formula & space group & case & observed & theory & volume per atom [Å^3/atom] \\
\hline
Ba2 O6 Ti1 Zr1 & #99 & - & - & PET-MAD-S 1.6 (machine-learned potential) & 13.9 \\
Au1 Ho1 Sn1 & #216 & +2% (001) biaxial strain & unstrained Au1 Ho1 Sn1 (F-43m): volume = 24.22 Å³/atom (diffraction) & DFT-PBEsol & 25.3 \\
Si-II & - & ε_[110] = +4.5%, uniaxial & unstrained Si (Fd-3m): volume = 20.02 Å³/atom (diffraction) & SCAN & 15.3 \\
Rb2MoO4 & Fd-3m & - & Rb2MoO4 (C2/m): volume = 20.24 Å³/atom (diffraction) & DFT (LDA) & 18.1 \\
Ga1 N2 Y1 & #187 & - & - & PET-OMat-S (machine-learned potential) & 14.8 \\
Ni2In-type CaH$_2$ & #194 & - & CaH2 (Pnma): volume = 12.23 Å³/atom (293 K, diffraction) & DFT-r2SCAN & 11.1 \\
Se3 Ta1 Te1 W1 & #156 & - & - & rev-vdW-DF2 & 23.0 \\
14H-SiC & #156 & +3% (10$\bar{1}$0) biaxial strain & unstrained SiC (P3m1): volume = 10.35 Å³/atom (diffraction) & MACE-MPA-0 (machine-learned potential) & 11.1 \\
Nb1 O4 W1 & #65 & - & - & DFT-PBEsol & 11.3 \\
Mg1 O4 Zn3 & #156 & -1% (0001) biaxial strain & - & PET-OMat-S (machine-learned potential) & 12.2 \\
Ga1 In2 P3 & #44 & - & - & DFT-r2SCAN & 23.8 \\
fluorite-type MgF2 & Fm-3m & - & MgF2 (P42/mnm): volume = 10.73 Å³/atom (diffraction) & PET-OMat-S (machine-learned potential) & 10.4 \\